compound, symmetry, case, functional, remark, result, measured
tetragonal YPtAuAg, "I-4m2, tetragonal", uniaxially strained by +0.5% along [001], GGA-PBEsol, without LO-TO splitting, highest optical phonon frequency at Γ 194 1/cm, -
tetragonal CoSi2, "I4/mcm, tetragonal", -, OFR2, -, volume 11.8 Å3/atom, CoSi2 (Fm-3m): volume = 12.87 Å³/atom (diffraction)
monoclinic HfZrTi2Ge2Si6, "C2, monoclinic", -, PET-MAD-S 1.6 (machine-learned potential), -, volume 15.6 Å3/atom, -
rhombohedral InAlN2, "R-3m, rhombohedral", -, HSE06 hybrid DFT, -, theoretical bandgap 3.11 eV, "Al0.5In0.5N (alloy, wurtzite, P63mc): optical gap = 2.56 eV (film, sputtered on sapphire, degenerate n-type 10^20-10^21 cm-3, Burstein-Moss shifted)"
tetragonal Ta2Ru3IrAl2, "P4mm, tetragonal", -, GGA-PBEsol, -, volume 14.4 Å3/atom, -
trigonal NaLiBe2Bi2, "P-3m1, trigonal", -, AM05, -, formation enthalpy -0.02 eV atom⁻¹, -
CaSrZnN2, I4mm, -, GGA-PBEsol, -, volume 17.3 Å3/atom, -
rhombohedral LaPdAg2, "R3m, rhombohedral", constrained to the LaPdCu2 lattice, r2SCAN meta-GGA, -, theoretical bandgap 0.00 eV, -
orthorhombic AgTlSSe, "I2_12_12_1, orthorhombic", -, HSE06 hybrid DFT, -, theoretical bandgap 0.32 eV, -
tetragonal Cs2ThBr5I, "I4mm, tetragonal", uniaxially strained by +1.6% along [100], r2SCAN meta-GGA, without LO-TO splitting, highest optical phonon frequency at Γ 187 1/cm, -
rhombohedral Ge2Si3C2, "R3m, rhombohedral", P = 6 GPa, r2SCAN meta-GGA, -, theoretical bandgap 0.00 eV, -
2H-WTe2, "P6_3/mmc, hexagonal", uniaxially strained by -1.6% along [0001], vdW-DF-cx, -, minimum optical phonon frequency ω_min at the Γ point (imaginary modes negative) 21.60 1/cm, -
cubic CuNiH3, "Pm-3m, cubic", constrained to the LiNiH3 lattice, MS1, -, magnetic moment 0.00 μ_B/atom, -
orthorhombic Ti3HfC3N, "Amm2, orthorhombic", -, GGA-PBEsol, -, resistivity ρ at 300 K 14.8 μΩ·cm, -
MgAl2O4 spinel, "Fd-3m, cubic", uniaxially strained by -1% along [110], optB88-vdW, -, theoretical lowest direct bandgap 5.549 eV, -
monoclinic Ge2BiSbSe5, "Cm, monoclinic", uniaxially strained by +0.5% along [100], r2SCAN meta-GGA, without LO-TO splitting, highest optical phonon frequency at Γ 208 1/cm, -
monoclinic CsKAg2ZrS4, "P2, monoclinic", "(010) biaxial strain, ε = +2.4%", GGA-PBEsol, -, theoretical lowest direct bandgap 2.259 eV, -
orthorhombic Ca2Pd2In, "Immm, orthorhombic", -, optB88-vdW, -, electronic density of states near the Fermi level (within about 0.2 eV) 0.579 states/eV per atom, -
Fr2Ga2Sb2O, C2/m, -, HSE06 hybrid DFT, -, volume 32.2 Å3/atom, -
tetragonal ScAlN2, "P4/mmm, tetragonal", "(001) biaxial strain, ε = +3.6%", r2SCAN meta-GGA, -, volume 10.5 Å3/atom, -
infinite-layer CaFeO2, "P4/mmm, tetragonal", constrained to the CaCuO2 lattice, r2SCAN+rVV10, -, magnetic moment 0.87 μ_B/atom, -
trigonal YScAlN3, "P3m1, trigonal", uniaxially strained by +2.4% along [1-100], PBEsol on HSE06 bands + spin-orbit coupling, -, "directionally averaged electron mobility at 300 K 415.3 cm² V⁻¹ s⁻¹; longitudinal electron mobility (parallel to stress, 300 K) 388.3 cm² V⁻¹ s⁻¹; average electron mobility perpendicular to the stress at 300 K 428.8 cm² V⁻¹ s⁻¹; μ_p at 300 K (isotropic average) 273.9 cm² V⁻¹ s⁻¹; hole mobility along the stress direction at 300 K 199.9 cm² V⁻¹ s⁻¹; mean transverse hole mobility μ_h (⊥ loading axis, T = 300 K) 310.9 cm² V⁻¹ s⁻¹", -
tetragonal Ti2Co, "I4/mcm, tetragonal", -, GGA-PBEsol, -, electronic density of states near the Fermi level (within about 0.4 eV) 1.345 states/eV per atom; highest Gamma-point phonon wavenumber of the calculated cell 295.8 1/cm, -
tetragonal TiTaCd2, "P4/mmm, tetragonal", -, r2SCAN meta-GGA, -, magnetic moment 0.28 μ_B/atom, -
tetragonal Ba2RuSnO6, "P4/mmm, tetragonal", -, MACE-MPA-0 (machine-learned potential), -, VRH shear modulus G 74.05 GPa; polycrystalline Young's modulus (Hill) 189.2 GPa; elastic stiffness constant C11 231.5 GPa; elastic stiffness constant C12 99.18 GPa; elastic stiffness constant C13 95.97 GPa; elastic stiffness constant C33 231.4 GPa, -
hexagonal Sc3AuZn3Si2, "P-62m, hexagonal", -, BEEF-vdW, -, volume 17.4 Å3/atom, -
orthorhombic V2Rh3, "Immm, orthorhombic", -, GGA-PBEsol, -, bulk modulus 260 GPa, -
MnNiIrPt, Pmmm, -, r2SCAN meta-GGA, -, minimum optical phonon frequency ω_min at the Γ point (imaginary modes negative) 114.4 1/cm, -
BaSr2CaSe4, Cmmm, "+1.5% biaxial strain in the (010) plane, other dimensions held", r2SCAN meta-GGA, -, strain energy 4.807 meV/atom; average in-plane stress (tensile positive) 1.585 GPa, -
rhombohedral CaMgSe2, "R-3m, rhombohedral", -, GLLB-SC, -, electron effective mass m* 0.42 mₑ, -
YScCu2, P4/mmm, -, GGA-PBEsol, -, elastic Debye temperature θ_D 312.8 K, -
trigonal Sn3GeS2Se6, "P3m1, trigonal", uniaxially strained by +2.4% along [1-100], optPBE-vdW, without LO-TO splitting, highest optical phonon frequency at Γ 300 1/cm, -